{"formula": "Nb5Pt", "sg": "Cmmm", "xc": "MACE-MPA-0 (machine-learned potential)", "cell volume per atom [A^3/atom]": 18}
{"formula": "As4Cd2GeSn", "sg": "I-4", "xc": "HSE", "cell volume per atom [A^3/atom]": 27}
{"formula": "BeS4TeZn4", "sg": "R3m", "case": "under uniaxial strain of -3.6% in the [11-20] direction", "xc": "r²SCAN", "cell volume per atom [A^3/atom]": 20}
{"formula": "PbSiSn2", "sg": "I-42d", "case": "under uniaxial strain of -1% in the [110] direction", "xc": "MACE-MPA-0 (machine-learned potential)", "cell volume per atom [A^3/atom]": 33}
{"formula": "Pb2SnS2Te", "sg": "P-3m1", "case": "at 4 GPa", "xc": "GGA-PBEsol", "cell volume per atom [A^3/atom]": 26}
{"formula": "MgTiO3", "sg": "R32", "measured": "MgTiO3 (R-3): volume = 10.25 Å³/atom (diffraction)", "xc": "PET-OMAD-S (machine-learned potential)", "cell volume per atom [A^3/atom]": 11}
{"formula": "Al3Cu2", "sg": "P-3m1", "xc": "vdW-DF-cx", "cell volume per atom [A^3/atom]": 15}
{"formula": "AgCu3Ir", "sg": "Cm", "case": "under biaxial strain of +1.2% in the (001) plane", "xc": "HSE12s", "cell volume per atom [A^3/atom]": 14}
{"formula": "AsC2SbY4", "sg": "P-6m2", "xc": "GGA-PBEsol", "cell volume per atom [A^3/atom]": 21}
{"formula": "Sb2S2Te", "sg": "R3m", "xc": "r2SCAN+rVV10", "cell volume per atom [A^3/atom]": 27}
{"formula": "ZnIn2Te2Se2", "sg": "C2", "xc": "HSE", "cell volume per atom [A^3/atom]": 31}
{"formula": "Al2As2InN", "sg": "I-4m2", "xc": "SevenNet-0 (machine-learned potential)", "cell volume per atom [A^3/atom]": 19}
{"formula": "Te", "sg": "P3121", "case": "under 1 GPa", "measured": "Te (P3121) at ambient pressure: volume = 33.99 Å³/atom (diffraction)", "xc": "GGA-PBEsol", "cell volume per atom [A^3/atom]": 31}
{"formula": "O6PbRuTe", "sg": "P312", "case": "under biaxial strain of -1% in the (0001) plane", "xc": "HISS", "cell volume per atom [A^3/atom]": 14}
{"formula": "Cu3Ni", "sg": "C2/m", "xc": "GGA-PBEsol", "cell volume per atom [A^3/atom]": 11}
{"formula": "CdHgS5Zn3", "sg": "R3m", "xc": "SG4", "cell volume per atom [A^3/atom]": 21}